CsCl-type TmZn: calculated and measured properties

Bulk modulus
- calculated, r2SCAN+rVV10: 75.2 GPa
- calculated, B3LYP: 64.8 GPa
- calculated, DFT-PBE: 65.9 GPa
- calculated, DFT-PBEsol: 72.7 GPa
- calculated, vdW-DF-cx: 71.8 GPa
- calculated, DFT-r2SCAN: 72.1 GPa
- calculated, PBEsol, Reuss's bound at 300 K, on the crystal relaxed again in that: 69.8 GPa
- calculated, PET-OMat, Reuss's bound at 300 K, on a structure that the potential relaxed and DFT didn't: 58.8 GPa
- calculated, DFT (LDA): 78 GPa
- calculated, OFR2: 75.7 GPa
- calculated, RPBE: 59.9 GPa
- calculated, DFT-HSE06: 67 GPa
- calculated, PBE0: 69 GPa
- calculated, AM05: 71 GPa
- lab: 70.7 GPa (300 K)

C11
- calculated, r2SCANh: 110 GPa
- calculated, PBE0: 107 GPa
- calculated, optB88-vdW: 96.2 GPa
- calculated, DFT (LDA): 105 GPa
- calculated, r2SCAN+D3: 112 GPa
- calculated, revTPSS: 104 GPa
- calculated, rVV10: 94.4 GPa
- calculated, vdW-DF2: 82.2 GPa
- calculated, DFT-r2SCAN: 107 GPa
- calculated, r2SCAN+rVV10: 111 GPa
- calculated, DFT-PBE: 96.3 GPa
- calculated, DFT-HSE06: 102 GPa
- calculated, DFT-PBEsol: 103 GPa
- calculated, r2SCAN+D4: 109 GPa
- lab: 103 GPa (300 K)
- lab: 103.03 GPa (300 K)

Volume
- calculated, r2SCAN+rVV10: 20.91 Å³/atom
- calculated, HSE06+D3: 20.64 Å³/atom
- calculated, PBE0: 21.86 Å³/atom
- calculated, RPBE: 22.66 Å³/atom
- calculated, revPBE+D3: 20.71 Å³/atom
- calculated, DFT-PBE: 21.81 Å³/atom
- calculated, vdW-DF-cx: 20.84 Å³/atom
- calculated, BEEF-vdW: 21.98 Å³/atom
- calculated, LAK: 22.34 Å³/atom
- calculated, MACE-MPA-0 (machine-learned potential): 21.73 Å³/atom
- calculated, DFT-r2SCAN: 21.26 Å³/atom
- calculated, B3LYP: 22.38 Å³/atom
- calculated, DFT (LDA): 20.39 Å³/atom
- calculated, r2SCAN0: 21.54 Å³/atom
- lab: 21.70 Å³/atom (diffraction)

Young's modulus
- calculated, DFT (LDA): 90.8 GPa
- calculated, revPBE+D3: 99.5 GPa
- calculated, BLYP: 74.1 GPa
- calculated, LAK: 107 GPa
- calculated, SCAN: 101 GPa
- calculated, HSEsol: 109 GPa
- calculated, DFT-PBE: 90.2 GPa
- calculated, HSE06+D3: 116 GPa
- calculated, DFT-HSE06: 105 GPa
- calculated, rVV10: 85.9 GPa
- calculated, PBE0: 110 GPa
- calculated, DFT-r2SCAN: 104 GPa
- calculated, revTPSS: 100 GPa
- calculated, DFT-PBEsol: 94.6 GPa
- lab: 97 GPa (single crystal, 300 K, Hill average of measured single-crystal elastic constants)

C12
- calculated, revTPSS: 56.3 GPa
- calculated, revPBE: 46.3 GPa
- calculated, DFT-r2SCAN: 54.6 GPa
- calculated, PBE0: 50.2 GPa
- calculated, DFT-HSE06: 49.3 GPa
- calculated, r2SCANh: 54.1 GPa
- calculated, B3LYP: 48.1 GPa
- calculated, PBE+D3: 55.8 GPa
- calculated, optB86b-vdW: 56.6 GPa
- calculated, DFT (LDA): 64.6 GPa
- calculated, rev-vdW-DF2: 55 GPa
- calculated, DFT-PBEsol: 57.6 GPa
- calculated, RPBE: 44.9 GPa
- calculated, DFT-PBE: 50.7 GPa
- lab: 55.2 GPa (at 300 K)
- lab: 55.23 GPa (300 K)

C44
- calculated, DFT-PBE: 47.7 GPa
- calculated, revPBE: 46.3 GPa
- calculated, r2SCANh: 59.9 GPa
- calculated, DFT-r2SCAN: 56.5 GPa
- calculated, DFT-PBEsol: 51.1 GPa
- calculated, PBE0: 60.2 GPa
- calculated, vdW-DF3-opt2: 48.3 GPa
- calculated, AM05: 52.3 GPa
- calculated, r2SCAN+D3: 59.4 GPa
- calculated, PBE+D3: 52.7 GPa
- calculated, DFT-HSE06: 57.6 GPa
- calculated, HSEsol: 60.6 GPa
- calculated, MS2: 51.5 GPa
- calculated, DFT (LDA): 50.2 GPa
- lab: 52.2 GPa (300 K)